{"compound": "L10 VIr", "system": "Cu_Ir center, 1 in every 16 substituted", "method": "r2SCAN meta-GGA", "remark": "doubtful: the cell, or its vacuum, may be too small for this result", "⟨d_NN⟩ (dopant site, 12-fold coordination) [Å]": 2.695}
{"compound": "tetragonal Fe2 Pd1 Zr5", "space_group": "I4/mcm", "system": "Mo_Fe center, 1 in every 8 substituted", "method": "HSE06 hybrid DFT", "density of states within about 0.4 eV of the Fermi energy [states/eV per atom]": 0.626}
{"compound": "Cd7ZnSe5Te3", "space_group": "P3m1", "method": "HSE06 hybrid DFT", "calculated largest gap near E_F [eV]": 0.931, "calculated E_LUMO − E_HOMO [eV]": 0.931}
{"compound": "Ga4PAs3", "space_group": "Cm", "experimental value": "Ga4PAs3 (alloy, F-43m): band gap = 1.72 eV (film, photoluminescence)", "method": "HSE06 hybrid DFT", "calculated largest gap near E_F [eV]": 1.613, "calculated E_LUMO − E_HOMO [eV]": 1.613}
{"compound": "GeSi3C", "space_group": "R3m", "system": "Co substituting for Si (site 3 of 6), 1 in 18", "method": "DFT-LDA", "remark": "doubtful: it includes the strain energy of another functional's geometry", "substitutional energy [eV]": -0.3}
{"compound": "trigonal Ba3 Bi2 Na3 P1", "space_group": "P31m", "system": "V_Bi⁰ center, calculated in a cell of 27 atoms", "method": "HSE06 hybrid DFT", "remark": "doubtful: the moment doesn't fit the electron count, so bands are partly filled on this k-mesh", "calculated largest gap near E_F [eV]": 0.477, "calculated E_LUMO − E_HOMO [eV]": 0.000, "net μ_spin per cell [Bohr magnetons]": 0.750, "largest atomic spin magnetic moment [Bohr magnetons]": 0.043}
{"compound": "rhombohedral ordered Mg₀.₄Cd₀.₆Se₀.₂Te₀.₈", "space_group": "R3m", "system": "(112̄0) face, 6.8 Å thick film", "method": "HSE12", "calculated band-gap energy [eV]": 2.8}
{"compound": "monoclinic Ba5 Bi2 O2", "space_group": "C2/m", "system": "(001) face, 15.5 Å thick film", "method": "r2SCAN meta-GGA", "conduction band minimum below the vacuum level [eV]": 1.7}
{"compound": "rhombohedral Ge7 S2 Se4 Te1", "space_group": "R3m", "system": "Sb_Te center, 1 in every 4 substituted", "method": "SCAN+rVV10", "calculated E_LUMO − E_HOMO [eV]": 0.000}
{"compound": "trigonal Cu2 Rh1 Sc3", "space_group": "P3̄m1", "method": "DFT (PBEsol)", "density of states within about 0.4 eV of the Fermi energy [states/eV per atom]": 0.703, "Hill shear modulus [GPa]": 42.41, "Hill-averaged Young's modulus [GPa]": 113.2, "C11 [GPa]": 176.4, "C12 [GPa]": 87.35, "C13 [GPa]": 78.71}
{"compound": "orthorhombic Al1 Ru4 Ti3", "space_group": "Pmmm", "method": "r2SCAN meta-GGA", "cell volume per atom [Å³ per atom]": 14}
{"compound": "monoclinic Cu2 Hf1 S3", "space_group": "P2₁/m", "method": "HSE06 hybrid DFT", "calculated band-gap energy [eV]": 1.5}